Q: What does HSE06 give for orthorhombic ordered AlP0.5Sb0.5 (space group Pmc21) (at 6 GPa)?
A: The calculated E_gap is 1.41 eV.

Task: estimate the GFN1-xTB (tight binding) result for NaAg4I5 (space group I4/mmm).
Answer: lowest optical-branch frequency at the BZ center (negative for an imaginary mode) 19.95 cm-1

Task: estimate the GFN1-xTB (tight binding) result for rhombohedral Ge5C3 (space group R3m).
Answer: calculated E_gap 0.00 eV

Task: estimate the r2SCAN+D3(BJ) result for tetragonal silver zinc phosphate (space group I-4) (+1.6% biaxial strain in the (001) plane).
Answer: lowest optical-branch frequency at the BZ center (negative for an imaginary mode) 76.54 cm-1, ⟨ε∞⟩ 2.921, zero-frequency electronic refractive index (directional average) 1.709 and birefringence n∥ − n⊥ relative to the optic axis -0.023

Task: estimate the PBEsol result for SnPb3CGe3 (space group P3m1).
Answer: DOS within ~0.2 eV of EF 0.300 states/eV per atom

In the lab, MgSiP2 (I-42d) shows a band gap of 2.2 eV.
Q: What does HSE06 give for chalcopyrite magnesium silicon diphosphide?
A: The calculated Eg (direct) is 2.003 eV.

Q: What does LDA give for tetragonal Zr2Si2TeSe (space group P4mm) (+1% biaxial strain in the (110) plane)?
A: The DOS within ~0.2 eV of EF is 0.172 states/eV per atom.

Q: What does rev-vdW-DF2 give for Rh2CuGa (space group Fm-3m)?
A: The cell volume per atom is 13.4 Å^3/atom.

Q: What does PET-OMat-S+D3(BJ) (machine-learned potential) give for Ga6As5Sb (space group Pmm2)?
A: The lowest optical-branch frequency at the BZ center (negative for an imaginary mode) is 48.16 cm-1, the directionally averaged lattice thermal conductivity κL at room temperature is 17.43 W m-1 K-1 and the orientation-averaged phonon thermal conductivity at room temperature for isotopically pure material is 17.69 W m-1 K-1.

Task: estimate the PBEsol result for MgZrIrIn (space group F-43m).
Answer: ΔEf -0.50 eV atom⁻¹

Task: estimate the r2SCAN result for Gd4Pd3PtBi4 (space group P-43m).
Answer: DOS within ~0.4 eV of EF 0.063 states/eV per atom, spin polarization around the Fermi energy 5.50 % and largest atomic spin magnetic moment 7.080 μ_B

Task: estimate the vdW-DF3-opt1 result for hexagonal Ti4AlSiC2 (space group P-6m2) (remark: doubtful: it includes the strain energy of another functional's geometry).
Answer: ΔEf -0.84 eV atom⁻¹

Q: What does r2SCAN give for MgHg3SSe2Te (space group Cm) (+2.4% biaxial strain in the (100) plane)?
A: The cell volume per atom is 30.0 Å^3/atom.

Q: What does rVV10 give for triclinic SbAs3O4F4 (space group P1)?
A: The cell volume per atom is 16.8 Å^3/atom.

Q: What does r2SCAN give for tetragonal ordered AlSb0.5As0.5 (space group P4/mmm) (-1.2% uniaxial strain along [110])?
A: The cell volume per atom is 20.9 Å^3/atom.

Q: What does PET-OMat-S (machine-learned potential) give for rhombohedral Hf2GaC (space group R-3m)?
A: The cell volume per atom is 16.4 Å^3/atom.

Q: What does PET-MAD-S 1.6 (machine-learned potential) give for Mg3HgIr2Cu6 (space group R3m)?
A: The B0 is 119 GPa.

Task: estimate the HSE06 result for YZrIr2Al (space group I-4m2) (+1.2% uniaxial strain along [001]).
Answer: DOS within ~0.2 eV of EF 0.564 states/eV per atom, elastic strain energy 1.294 meV/atom and σ_uniaxial (tensile > 0) 1.705 GPa

Task: estimate the r2SCAN result for monoclinic HfSi2O6 (space group Cm).
Answer: static relative permittivity 13.6

Task: estimate the TM result for orthorhombic ordered Mg0.25Zn0.75Se (space group Pmm2) (remark: doubtful: it includes the strain energy of another functional's geometry).
Answer: ΔEf -0.76 eV atom⁻¹

Task: estimate the r2SCAN result for SnSi3 (space group Imm2) (remark: without LO-TO splitting).
Answer: highest-frequency Γ mode without LO–TO splitting 468 cm-1

Task: estimate the LDA result for MoCo2Al3 (space group P4/mmm).
Answer: cell volume per atom 12.2 Å^3/atom

Q: What does HISS+SOC give for trigonal SrAg2Te2 (space group P-3m1)?
A: The cell volume per atom is 29.6 Å^3/atom.

Task: estimate the HSE06 result for triclinic Cu2ZnGeTe3Se (space group P1).
Answer: ΔEf -0.35 eV atom⁻¹

Q: What does MS0 give for rhombohedral LiCaCl3 (space group R3c)?
A: The cell volume per atom is 23.7 Å^3/atom.

As measured, ZnSnF6 (R-3) has a volume of 13.55 Å³/atom (diffraction).
Q: What does LDA give for ZnSnF6 (space group R-3)?
A: The cell volume per atom is 12.1 Å^3/atom.

Q: What does HSE06 give for trigonal Ca3Cu2Zn2P4 (space group P-3m1)?
A: The ΔEf is -0.90 eV atom⁻¹.

Task: estimate the r2SCAN result for triclinic RbCdIrI3BrCl2 (space group P1).
Answer: calculated E_gap 2.02 eV

Measurements on YNbO4 (β-fergusonite, C2/c) find a density of 5.57 g/cm³ (calculated from cell).
Task: estimate the r2SCAN result for YNbO4 (space group I41/amd).
Answer: calculated density 4.668 g/cm³, mean nearest-neighbour distance 1.915 Å, a-axis length 7.246 Å, lattice parameter c 6.661 Å and mean bond length between the Nb site and its 4 nearest neighbours 1.843 Å

Q: What does LAK give for hexagonal Ti3Mo3Ge2Si (space group P-62m) (+1% uniaxial strain along [0001])?
A: The DOS within ~0.2 eV of EF is 0.784 states/eV per atom, the elastic strain energy is 0.815 meV/atom and the σ_uniaxial (tensile > 0) is 1.909 GPa.

Q: What does PET-OMAD-S (machine-learned potential) give for tetragonal Al2TeSe4 (space group I4/m)?
A: The shear modulus (VRH average) is 22.06 GPa, the E_VRH is 50.73 GPa, the elastic constant C11 is 47.05 GPa, the elastic constant C12 is -0.05 GPa, the elastic constant C13 is 13.86 GPa and the elastic constant C33 is 84.12 GPa.

Task: estimate the r2SCAN result for tetragonal RbNa2SbO4 (space group I-42m) (+1% biaxial strain in the (001) plane).
Answer: static relative permittivity 6.3